Computed values

With MACE-MPA-0+D3(BJ) (machine-learned potential), we obtain for Ca2SiO4 (space group P21/m) an average volume per atom of 13.1 Å3/atom. Measurements on Ca2SiO4 (P21/c) find a volume of 12.38 Å³/atom (diffraction). Calculations on RuNiAl2 (space group P4/mmm, tetragonal) (biaxial ε_∥ = +1%, (100) plane) with r²SCAN yield an average volume per atom of 12.7 Å3/atom. With GGA-PBEsol, we obtain for Sr2CuWO6 (strontium copper tungstate) (space group C2/m, monoclinic) an average volume per atom of 12.4 Å3/atom. Experiment gives Sr2CuWO6 (I4/m) a volume of 12.32 Å³/atom (diffraction). With r²SCAN, we obtain for Co2MnGa (space group P4/mmm, tetragonal) (ordered P4/mmm structure with 67% unlike-atom pairs) an average volume per atom of 11.6 Å3/atom. Calculations on BaCdNH (space group P6_3mc, hexagonal) with r2SCAN+D3(BJ) yield an average volume per atom of 18.7 Å3/atom. With HSE, we obtain for NaBaTiBiO6 (space group F-43m) (+0.5% biaxial strain in the (001) plane) an average volume per atom of 13.2 Å3/atom. With GGA-PBEsol, we obtain for Mg6Rh8ZnCd (space group Cmmm, orthorhombic) an average volume per atom of 14.6 Å3/atom. Calculations on Zr2AgNi3In2 (space group P-4m2) with GGA-PBEsol yield an average volume per atom of 16.1 Å3/atom. With GGA-PBEsol, we obtain for K6Na6BiAs3 (space group Cm, monoclinic) an average volume per atom of 31.7 Å3/atom. With LDA, we obtain for NaInBiH (space group P6_3mc, hexagonal) an average volume per atom of 24.0 Å3/atom. With PET-OMat-S (machine-learned potential), we obtain for CaNiSn (space group P4/nmm, tetragonal) (+1% axial strain in the [001] direction) an average volume per atom of 22.8 Å3/atom. Calculations on SrAuPb2Ge (space group I4mm, tetragonal) with GGA-PBEsol yield an average volume per atom of 27.0 Å3/atom. Calculations on HfSn2S2Se4 (space group Cm, monoclinic) (+0.8% axial strain in the [010] direction) with rev-vdW-DF2 yield an average volume per atom of 25.2 Å3/atom. Calculations on Al3B2Sb5 (space group I-4m2, tetragonal) (biaxial ε_∥ = -4.5%, (001) plane) with PET-MAD-S 1.6+D3(BJ) (machine-learned potential) yield an average volume per atom of 22.9 Å3/atom. Calculations on MgErIr4 (space group F-43m, cubic) with GGA-PBEsol yield an average volume per atom of 16.8 Å3/atom. With GGA-PBEsol, we obtain for BeCu2GeS4 (space group I-4, tetragonal) an average volume per atom of 16.8 Å3/atom.